| crystal | space group | theory | result | experiment |
|---|---|---|---|---|
| Y$_2$BeO$_4$ | Pnma | Boltzmann equation in r2SCAN | off-diagonal share of the lattice thermal conductivity at 300 K from r2SCAN Boltzmann transport 12.06 %; lattice thermal conductivity anisotropy ratio κ$_{max}$/κ$_{min}$ at 300 K (BTE, r2SCAN) 1.72; 300 K lattice thermal conductivity (LTC) in the lowest-κ direction from r2SCAN Boltzmann transport calculations 3.36 W/m-K; mean fractional phonon linewidth ⟨Γ/ω⟩ at T = 300 K from r²SCAN 4.0 %; κ$_l$,avg (300 K, phonon BTE, r2SCAN) 4.33 W/m-K | - |
| ordered Mg$_{0.25}$Zn$_{0.75}$O | Cm | Boltzmann equation in r2SCAN | off-diagonal share of the lattice thermal conductivity at 300 K from r2SCAN Boltzmann transport 0.63 %; lattice thermal conductivity anisotropy κ$_{max}$/κ$_{min}$ at 300 K (r2SCAN) 1.21; lowest directional κ$_L$ at 300 K (r2SCAN) 26.29 W/m-K; mean fractional phonon linewidth ⟨Γ/ω⟩ at T = 300 K from r²SCAN 0.9 %; κ$_l$,avg (300 K, phonon BTE, r2SCAN) 28.29 W/m-K | - |
| rock-salt CaTe | Fm-3m | Boltzmann equation in r2SCAN+rVV10 | off-diagonal share of the lattice thermal conductivity at 300 K from r2SCAN Boltzmann transport 0.46 %; lattice thermal conductivity anisotropy ratio κ$_{max}$/κ$_{min}$ at 300 K (BTE, r2SCAN) 1.00; 300 K lattice thermal conductivity (LTC) in the lowest-κ direction from r2SCAN Boltzmann transport calculations 11.61 W/m-K; mean phonon Γ/ω at 300 K (r2SCAN BTE) 1.23 %; κ$_l$,avg (300 K, phonon BTE, r2SCAN) 11.61 W/m-K; average lattice thermal conductivity at 300 K for a grain size of 20 nm (r2SCAN+rVV10) 3.48 W/m-K | - |
| Sr3TaAs3O | Pnma | Boltzmann equation in r2SCAN | off-diagonal share of the lattice thermal conductivity at 300 K from r2SCAN Boltzmann transport 5.19 %; lattice thermal conductivity anisotropy κ$_{max}$/κ$_{min}$ at 300 K (r2SCAN) 2.16; lowest directional κ$_L$ at 300 K (r2SCAN) 1.88 W/m-K; mean fractional phonon linewidth ⟨Γ/ω⟩ at T = 300 K from r²SCAN 1.2 %; κ$_l$,avg (300 K, phonon BTE, r2SCAN) 3.14 W/m-K | - |
| MgHfN$_2$ | I4$_1$/amd | Boltzmann equation in r2SCAN+rVV10 | off-diagonal share of the lattice thermal conductivity at 300 K from r2SCAN Boltzmann transport 2.00 %; mean phonon Γ/ω at 300 K (r2SCAN BTE) 1.50 %; direction-averaged lattice thermal conductivity κ$_L$ at 300 K from dispersion-corrected r2SCAN 17.1 W/m-K | - |
| ZrTiInN | P-3m1 | Boltzmann equation in r2SCAN | off-diagonal share of the lattice thermal conductivity at 300 K from r2SCAN Boltzmann transport 0.56 %; mean fractional phonon linewidth ⟨Γ/ω⟩ at T = 300 K from r²SCAN 0.6 % | - |
| α-Mg2V2O7 | P21/c | Boltzmann equation in r2SCAN | off-diagonal share of the lattice thermal conductivity at 300 K from r2SCAN Boltzmann transport 8.94 %; lattice thermal conductivity anisotropy ratio κ$_{max}$/κ$_{min}$ at 300 K (BTE, r2SCAN) 1.21; 300 K lattice thermal conductivity (LTC) in the lowest-κ direction from r2SCAN Boltzmann transport calculations 6.11 W/m-K; mean phonon Γ/ω at 300 K (r2SCAN BTE) 1.43 %; κ$_l$,avg (300 K, phonon BTE, r2SCAN) 6.93 W/m-K | - |
| GeSe$_2$ | Fdd2 | Boltzmann equation in r2SCAN | off-diagonal share of the lattice thermal conductivity at 300 K from r2SCAN Boltzmann transport 33.39 %; lattice thermal conductivity anisotropy ratio κ$_{max}$/κ$_{min}$ at 300 K (BTE, r2SCAN) 2.27; 300 K lattice thermal conductivity (LTC) in the lowest-κ direction from r2SCAN Boltzmann transport calculations 0.25 W/m-K; mean phonon Γ/ω at 300 K (r2SCAN BTE) 4.62 %; κ$_l$,avg (300 K, phonon BTE, r2SCAN) 0.42 W/m-K | - |
| Y$_3$AlSe$_6$ | Cmc2$_1$ | Boltzmann equation in r2SCAN+rVV10 | off-diagonal share of the lattice thermal conductivity at 300 K from r2SCAN Boltzmann transport 8.70 %; κ$_L$,max/κ$_L$,min (r2SCAN+vdW, 300 K) 1.38; smallest principal value of the lattice thermal conductivity tensor at 300 K from r²SCAN with van der Waals interactions 2.00 W/m-K; mode-averaged phonon linewidth normalized by frequency at 300 K in r2SCAN with van der Waals corrections 1.3 %; κ$_l$,avg (300 K, phonon BTE, r2SCAN) 2.48 W/m-K | - |
| Sr2ZnO3 | C2/c | Boltzmann equation in r2SCAN | off-diagonal share of the lattice thermal conductivity at 300 K from r2SCAN Boltzmann transport 26.15 %; lattice thermal conductivity anisotropy ratio κ$_{max}$/κ$_{min}$ at 300 K (BTE, r2SCAN) 1.38; 300 K lattice thermal conductivity (LTC) in the lowest-κ direction from r2SCAN Boltzmann transport calculations 1.59 W/m-K; mean phonon Γ/ω at 300 K (r2SCAN BTE) 4.29 %; avg. lattice thermal conductivity (LTC) at 300 K with the r2SCAN meta-GGA 1.97 W/m-K | - |
| black ZnP$_2$ | - | Boltzmann equation in r2SCAN | off-diagonal share of the lattice thermal conductivity at 300 K from r2SCAN Boltzmann transport 0.84 %; lattice thermal conductivity anisotropy ratio κ$_{max}$/κ$_{min}$ at 300 K (BTE, r2SCAN) 1.19; lowest directional κ$_L$ at 300 K (r2SCAN) 17.2 W/m-K; mean phonon Γ/ω at 300 K (r2SCAN BTE) 0.86 %; κ$_l$,avg (300 K, phonon BTE, r2SCAN) 18.49 W/m-K | ZnP2 (P41212): thermal conductivity = 14 W/(m K) (single crystal, 300 K) |
| Ba3Lu4O9 | R3 | Boltzmann equation in r2SCAN | off-diagonal share of the lattice thermal conductivity at 300 K from r2SCAN Boltzmann transport 33.68 %; lattice thermal conductivity anisotropy κ$_{max}$/κ$_{min}$ at 300 K (r2SCAN) 1.1; lowest directional κ$_L$ at 300 K (r2SCAN) 1.48 W/m-K; mean fractional phonon linewidth ⟨Γ/ω⟩ at T = 300 K from r²SCAN 5.9 %; κ$_l$,avg (300 K, phonon BTE, r2SCAN) 1.53 W/m-K | - |
| TiSn$_2$O$_6$ | P4$_2$/mnm | Boltzmann equation in r2SCAN | off-diagonal share of the lattice thermal conductivity at 300 K from r2SCAN Boltzmann transport 3.00 %; lattice thermal conductivity anisotropy ratio κ$_{max}$/κ$_{min}$ at 300 K (BTE, r2SCAN) 1.19; 300 K lattice thermal conductivity (LTC) in the lowest-κ direction from r2SCAN Boltzmann transport calculations 17.65 W/m-K; mean phonon Γ/ω at 300 K (r2SCAN BTE) 1.40 %; avg. lattice thermal conductivity (LTC) at 300 K with the r2SCAN meta-GGA 18.8 W/m-K | - |
| chalcopyrite ZnSiAs$_2$ | - | Boltzmann equation in r2SCAN | off-diagonal share of the lattice thermal conductivity at 300 K from r2SCAN Boltzmann transport 0.72 %; lattice thermal conductivity anisotropy ratio κ$_{max}$/κ$_{min}$ at 300 K (BTE, r2SCAN) 1.08; 300 K lattice thermal conductivity (LTC) in the lowest-κ direction from r2SCAN Boltzmann transport calculations 20.90 W/m-K; mean fractional phonon linewidth ⟨Γ/ω⟩ at T = 300 K from r²SCAN 0.5 %; avg. lattice thermal conductivity (LTC) at 300 K with the r2SCAN meta-GGA 22.01 W/m-K | thermal conductivity = 14 W/(m K) (300 K) |
| Sc$_4$GeTe$_4$ | C2/m | Boltzmann equation in r2SCAN+rVV10 | off-diagonal share of the lattice thermal conductivity at 300 K from r2SCAN Boltzmann transport 2.30 %; mean phonon Γ/ω at 300 K (r2SCAN BTE) 1.02 % | - |
| bridgmanite (MgSiO$_3$) | - | Boltzmann equation in r2SCAN | off-diagonal share of the lattice thermal conductivity at 300 K from r2SCAN Boltzmann transport 5.32 %; lattice thermal conductivity anisotropy ratio κ$_{max}$/κ$_{min}$ at 300 K (BTE, r2SCAN) 1.08; 300 K lattice thermal conductivity (LTC) in the lowest-κ direction from r2SCAN Boltzmann transport calculations 14.89 W/m-K; mean phonon Γ/ω at 300 K (r2SCAN BTE) 1.17 %; avg. lattice thermal conductivity (LTC) at 300 K with the r2SCAN meta-GGA 15.65 W/m-K | thermal conductivity = 5.1 W/(m K) (perovskite, polycrystal, 298 K, thermal diffusivity) |
| BiInS3 | P21/m | Boltzmann equation in r2SCAN+rVV10 | off-diagonal share of the lattice thermal conductivity at 300 K from r2SCAN Boltzmann transport 13.77 %; lattice thermal conductivity anisotropy ratio κ$_{max}$/κ$_{min}$ at 300 K (BTE, r2SCAN) 2.38; 300 K lattice thermal conductivity (LTC) in the lowest-κ direction from r2SCAN Boltzmann transport calculations 1.01 W/m-K; mean phonon Γ/ω at 300 K (r2SCAN BTE) 3.96 %; κ$_l$,avg (300 K, phonon BTE, r2SCAN) 1.73 W/m-K | - |
| 3C-SiC | F-43m | Boltzmann equation in r2SCAN | off-diagonal share of the lattice thermal conductivity at 300 K from r2SCAN Boltzmann transport 1.00 %; lattice thermal conductivity anisotropy ratio κ$_{max}$/κ$_{min}$ at 300 K (BTE, r2SCAN) 1.00; 300 K lattice thermal conductivity (LTC) in the lowest-κ direction from r2SCAN Boltzmann transport calculations 491.53 W/m-K; mean phonon Γ/ω at 300 K (r2SCAN BTE) 0.10 %; avg. lattice thermal conductivity (LTC) at 300 K with the r2SCAN meta-GGA 491.53 W/m-K | thermal conductivity = 490 W/(m K) (β (3C), single crystal, 300 K) |
| Ag$_2$BeSiTe$_4$ | I-4 | Boltzmann equation in r2SCAN | off-diagonal share of the lattice thermal conductivity at 300 K from r2SCAN Boltzmann transport 6.00 %; lattice thermal conductivity anisotropy ratio κ$_{max}$/κ$_{min}$ at 300 K (BTE, r2SCAN) 1.19; 300 K lattice thermal conductivity (LTC) in the lowest-κ direction from r2SCAN Boltzmann transport calculations 1.39 W/m-K; mean fractional phonon linewidth ⟨Γ/ω⟩ at T = 300 K from r²SCAN 2.7 %; κ$_l$,avg (300 K, phonon BTE, r2SCAN) 1.57 W/m-K | - |
| NaBeSb | P6$_3$/mmc | Boltzmann equation in r2SCAN+rVV10 | off-diagonal share of the lattice thermal conductivity at 300 K from r2SCAN Boltzmann transport 0.64 %; lattice thermal conductivity anisotropy ratio κ$_{max}$/κ$_{min}$ at 300 K (BTE, r2SCAN) 6.26; 300 K lattice thermal conductivity (LTC) in the lowest-κ direction from r2SCAN Boltzmann transport calculations 1.69 W/m-K; mean phonon Γ/ω at 300 K (r2SCAN BTE) 1.88 %; κ$_l$,avg (300 K, phonon BTE, r2SCAN) 7.63 W/m-K | - |
| Mg$_2$GaSbO$_6$ | R3 | Boltzmann equation in r2SCAN | off-diagonal share of the lattice thermal conductivity at 300 K from r2SCAN Boltzmann transport 2.28 %; lattice thermal conductivity anisotropy ratio κ$_{max}$/κ$_{min}$ at 300 K (BTE, r2SCAN) 1.15; 300 K lattice thermal conductivity (LTC) in the lowest-κ direction from r2SCAN Boltzmann transport calculations 11.86 W/m-K; mean phonon Γ/ω at 300 K (r2SCAN BTE) 1.22 %; κ$_l$,avg (300 K, phonon BTE, r2SCAN) 12.45 W/m-K | - |
| GeSi$_2$O$_6$ | C2/c | Boltzmann equation in r2SCAN | off-diagonal share of the lattice thermal conductivity at 300 K from r2SCAN Boltzmann transport 11.67 %; lattice thermal conductivity anisotropy κ$_{max}$/κ$_{min}$ at 300 K (r2SCAN) 1.78; lowest directional κ$_L$ at 300 K (r2SCAN) 2.78 W/m-K; mean fractional phonon linewidth ⟨Γ/ω⟩ at T = 300 K from r²SCAN 2.8 %; κ$_l$,avg (300 K, phonon BTE, r2SCAN) 4.02 W/m-K | - |
| Ca$_2$P$_2$Se$_6$ | P2$_1$/c | Boltzmann equation in r2SCAN+rVV10 | off-diagonal share of the lattice thermal conductivity at 300 K from r2SCAN Boltzmann transport 14.25 %; lattice thermal conductivity anisotropy ratio κ$_{max}$/κ$_{min}$ at 300 K (BTE, r2SCAN) 1.25; 300 K lattice thermal conductivity (LTC) in the lowest-κ direction from r2SCAN Boltzmann transport calculations 0.99 W/m-K; mean phonon Γ/ω at 300 K (r2SCAN BTE) 2.52 %; κ$_l$,avg (300 K, phonon BTE, r2SCAN) 1.15 W/m-K | - |
| trigonal Y$_2$O$_2$S | - | Boltzmann equation in r2SCAN+rVV10 | off-diagonal share of the lattice thermal conductivity at 300 K from r2SCAN Boltzmann transport 0.66 %; lattice thermal conductivity anisotropy ratio κ$_{max}$/κ$_{min}$ at 300 K (BTE, r2SCAN) 1.42; 300 K lattice thermal conductivity (LTC) in the lowest-κ direction from r2SCAN Boltzmann transport calculations 13.75 W/m-K; mean phonon Γ/ω at 300 K (r2SCAN BTE) 1.01 %; κ$_l$,avg (300 K, phonon BTE, r2SCAN) 17.57 W/m-K | - |
| zircon-type CaCrO$_4$ | - | Boltzmann equation in r2SCAN | off-diagonal share of the lattice thermal conductivity at 300 K from r2SCAN Boltzmann transport 7.08 %; mean fractional phonon linewidth ⟨Γ/ω⟩ at T = 300 K from r²SCAN 2.9 % | - |
| Ba4OF6 | P42/nmc | Boltzmann equation in r2SCAN | off-diagonal share of the lattice thermal conductivity at 300 K from r2SCAN Boltzmann transport 7.50 %; lattice thermal conductivity anisotropy ratio κ$_{max}$/κ$_{min}$ at 300 K (BTE, r2SCAN) 1.16; 300 K lattice thermal conductivity (LTC) in the lowest-κ direction from r2SCAN Boltzmann transport calculations 3.71 W/m-K; mean fractional phonon linewidth ⟨Γ/ω⟩ at T = 300 K from r²SCAN 3.2 %; κ$_l$,avg (300 K, phonon BTE, r2SCAN) 4.11 W/m-K | - |
| KErTe$_2$ | R-3m | Boltzmann equation in r2SCAN | off-diagonal share of the lattice thermal conductivity at 300 K from r2SCAN Boltzmann transport 3.31 %; lattice thermal conductivity anisotropy ratio κ$_{max}$/κ$_{min}$ at 300 K (BTE, r2SCAN) 2.04; 300 K lattice thermal conductivity (LTC) in the lowest-κ direction from r2SCAN Boltzmann transport calculations 1.61 W/m-K; mean phonon Γ/ω at 300 K (r2SCAN BTE) 1.49 %; avg. lattice thermal conductivity (LTC) at 300 K with the r2SCAN meta-GGA 2.73 W/m-K | - |
| HfGeO4 | I41/a | Boltzmann equation in r2SCAN | off-diagonal share of the lattice thermal conductivity at 300 K from r2SCAN Boltzmann transport 2.99 %; lattice thermal conductivity anisotropy ratio κ$_{max}$/κ$_{min}$ at 300 K (BTE, r2SCAN) 1.42; 300 K lattice thermal conductivity (LTC) in the lowest-κ direction from r2SCAN Boltzmann transport calculations 9.72 W/m-K; mean fractional phonon linewidth ⟨Γ/ω⟩ at T = 300 K from r²SCAN 1.1 %; avg. lattice thermal conductivity (LTC) at 300 K with the r2SCAN meta-GGA 12.46 W/m-K | - |
| TlTiSbO$_6$ | P312 | Boltzmann equation in r2SCAN | off-diagonal share of the lattice thermal conductivity at 300 K from r2SCAN Boltzmann transport 4.04 %; lattice thermal conductivity anisotropy ratio κ$_{max}$/κ$_{min}$ at 300 K (BTE, r2SCAN) 1.10; 300 K lattice thermal conductivity (LTC) in the lowest-κ direction from r2SCAN Boltzmann transport calculations 6.10 W/m-K; mean phonon Γ/ω at 300 K (r2SCAN BTE) 1.83 %; avg. lattice thermal conductivity (LTC) at 300 K with the r2SCAN meta-GGA 6.52 W/m-K | - |
| MgBe$_2$As$_2$ | P-3m1 | Boltzmann equation in r2SCAN | off-diagonal share of the lattice thermal conductivity at 300 K from r2SCAN Boltzmann transport 1.44 %; lattice thermal conductivity anisotropy ratio κ$_{max}$/κ$_{min}$ at 300 K (BTE, r2SCAN) 1.62; 300 K lattice thermal conductivity (LTC) in the lowest-κ direction from r2SCAN Boltzmann transport calculations 8.27 W/m-K; mean phonon Γ/ω at 300 K (r2SCAN BTE) 1.23 %; κ$_l$,avg (300 K, phonon BTE, r2SCAN) 11.68 W/m-K; average lattice thermal conductivity at 300 K for a grain size of 20 nm (r2SCAN) 5.37 W/m-K | - |
| Ca$_2$In$_2$S$_5$ | P-3m1 | Boltzmann equation in r2SCAN+rVV10 | off-diagonal share of the lattice thermal conductivity at 300 K from r2SCAN Boltzmann transport 1.96 %; lattice thermal conductivity anisotropy ratio κ$_{max}$/κ$_{min}$ at 300 K (BTE, r2SCAN) 5.59; smallest principal value of the lattice thermal conductivity tensor at 300 K from r²SCAN with van der Waals interactions 1.89 W/m-K; mode-averaged phonon linewidth normalized by frequency at 300 K in r2SCAN with van der Waals corrections 1.2 %; κ$_l$,avg (300 K, phonon BTE, r2SCAN) 7.69 W/m-K | - |
| MgB$_4$ | Pnma | Boltzmann equation in r2SCAN | off-diagonal share of the lattice thermal conductivity at 300 K from r2SCAN Boltzmann transport 4.35 %; lattice thermal conductivity anisotropy ratio κ$_{max}$/κ$_{min}$ at 300 K (BTE, r2SCAN) 1.68; lowest directional κ$_L$ at 300 K (r2SCAN) 10.0 W/m-K; mean phonon Γ/ω at 300 K (r2SCAN BTE) 1.12 %; κ$_l$,avg (300 K, phonon BTE, r2SCAN) 12.98 W/m-K | - |